Calculated properties

At the DFT (LDA) level, Rh$_{3}$CuAl$_{4}$ (P4/mmm) (remark: doubtful: it includes the strain energy of another functional's geometry) shows a formation energy per atom of -0.89 eV/atom.
At the r²SCAN+SOC level, CuGaSn (P4/nmm) shows an average DOS within approximately ±0.2 eV of the Fermi level of 0.354 states/eV per atom.
At the DFT-PBEsol level, Nb$_{2}$IrCo$_{5}$ (Amm2) shows an average DOS within approximately ±0.2 eV of the Fermi level of 0.875 states/eV per atom, an isotropic shear modulus μ (Hill approximation) of 136.9 GPa, a Young's modulus (Voigt–Reuss–Hill average) of 352.4 GPa, a Poisson's ratio (Hill) of 0.286, a longitudinal sound velocity v$_{l}$ (polycrystalline) of 6.312 km/s and a S-wave velocity of the polycrystalline material of 3.453 km/s.
At the rev-vdW-DF2 level, Ti$_{2}$CdC MAX phase shows a formation energy per atom of -0.61 eV/atom.
According to DFT-HSE06, Mn2PtGe (P4/mmm) (remark: without LO-TO splitting) has a top zone-centre optical mode of 234 cm⁻¹.
At the AM05 level, MgY$_{2}$Al (Immm) shows an average DOS within approximately ±0.4 eV of the Fermi level of 0.639 states/eV per atom.
Experimentally, unstrained Na3InP2 (P21/c) has a volume of 22.15 Å³/atom (diffraction). At the WC level, Na$_{3}$InP$_{2}$ (Ibam) (-2% equibiaxial strain in (001)) shows an average volume per atom of 24.0 Å³ per atom.
At the DFT-r2SCAN level, Cu3Sn (P63/mmc) (+2.25% shear strain between [1-100] and [11-20]) shows an average DOS within approximately ±0.2 eV of the Fermi level of 0.275 states/eV per atom, a strain energy of 0.355 meV/atom and a shear stress σ$_{s}$ of 0.457 GPa.
According to DD-RSH-CAM, Na$_{4}$AgI$_{5}$ (Immm) has a theoretical direct gap E$_{g}$,dir of 4.886 eV.
At the SevenNet-0 (machine-learned potential) level, V5Ir (Cmmm) shows an isotropic shear modulus μ (Hill approximation) of 47.14 GPa, a Young's modulus (Voigt–Reuss–Hill average) of 132.9 GPa, a Poisson's ratio (Hill) of 0.409, a longitudinal sound velocity v$_{l}$ (polycrystalline) of 5.810 km/s, a S-wave velocity of the polycrystalline material of 2.276 km/s and an elastic Debye temperature θ$_{D}$ of 321.9 K.
At the PET-OMat-S (machine-learned potential) level, V2CIn (P63/mmc) shows a formation energy per atom of -0.39 eV/atom.
According to DFT-r2SCAN, LiCuGa$_{2}$Se$_{4}$ (I$\bar{4}$2m) has a lowest Γ-point phonon frequency excluding acoustic modes (imaginary reported as negative) of 71.07 cm⁻¹.